DFT results

Within PET-OMAD-S+D3(BJ) (machine-learned potential), ordered AlIn0.5Ga0.5O3 (space group R3) (-1.6% uniaxial strain along [11-20]) is found to have a strain energy per atom of 2.408 meV per atom and a uniaxial stress σ (positive in tension) of -4.967 GPa. TiO (space group Pm-3m) was studied in GFN1-xTB (tight binding), where its calculated VBM–CBM gap equals 0.00 eV. HfSiO4 (space group R-3m) (-0.75% biaxial strain in the (0001) plane) was studied in DFT-r2SCAN (remark: doubtful), where its hole conductivity effective mass (directional harmonic mean) equals 2.086 m0. Within PET-OMat-S (machine-learned potential), VBiSe4 (space group Cmcm) is found to have a formation enthalpy of -0.35 eV atom⁻¹. Within DFT-PBEsol, NbYO4 (space group P21/c) (-0.5% biaxial strain in the (100) plane) is found to have a unit-cell edge length a of 5.831 angstrom, a lattice constant b of 4.930 angstrom, a c of 5.735 angstrom, a crystallographic density Dx of 5.283 g/cm^3, an average nearest-neighbour interatomic distance of 2.002 angstrom and a shortest Nb–neighbor distance in the first coordination shell of 1.936 angstrom. When unstrained NbYO4 (C2/c) is measured, the density is 5.52 g/cm³. Within PET-MAD-S 1.6 (machine-learned potential), TiTaC2 (space group R-3m) is found to have a mean atomic volume of 10.6 Å³ per atom. Within DFT-PBE, V2SrC2 (space group P4mm) (no spin) is found to have a unit-cell edge length a of 3.815 angstrom, a c of 5.819 angstrom, a crystallographic density Dx of 4.186 g/cm^3 and an average nearest-neighbour interatomic distance of 2.119 angstrom. cubic perovskite AlYO3 was studied in GW (G0W0 from PBE), where its calculated VBM–CBM gap equals 4.58 eV. Within DFT-PBEsol, a sheet of V2MoO8 (+1% uniaxial strain along a shortest lattice vector, other dimensions held) is found to have a hole conductivity effective mass (directional harmonic mean) of 6.965 m0. Within PBE+rVV10L, FeLaO3 (space group Pm-3m) is found to have an electronic density of states near the Fermi level (within about 0.2 eV) of 0.497 states/eV per atom, an electron spin polarization in an energy window around EF of -65.72 % and a maximum site-projected spin moment of 2.367 Bohr magnetons. In the lab, FeLaO3 (orthorhombic perovskite, Pnma) shows an ordered moment of 4.6 μB (for Fe). Within vdW-DF-cx, GeSe2 (space group Ibam) is found to have a calculated minimum vertical band gap of 0.759 eV. Experiment gives GeSe2 (P21/c) a band gap of 2.5 eV (crystalline). wurtzite SiC (started as wurtzite) was studied in DFT-PBE (remark: doubtful: it includes the strain energy of another functional's geometry), where its energy difference ΔE with respect to the C2/m phase equals -712.0 meV per atom. PdNi (space group Pm-3m) was studied in DFT-r2SCAN, where its mean atomic volume equals 13.0 Å³ per atom. Within PBE+D3(BJ), Mo2Nb2O11 (space group R-3m) is found to have a calculated minimum vertical band gap of 2.233 eV. A 2D sheet of ordered WS1.5Se0.5 (+1% uniaxial strain in its plane, at right angles to a shortest lattice vector, other dimensions held) was studied in DFT-PBEsol, where its strain energy per atom equals 1.183 meV per atom and its uniaxial membrane stress (negative in compression) equals 1.430 N/m. Sn2CuAgNi4 (space group R-3m) (+0.8% uniaxial strain along [1-100]) was studied in DFT-PBE, where its mean atomic volume equals 14.2 Å³ per atom.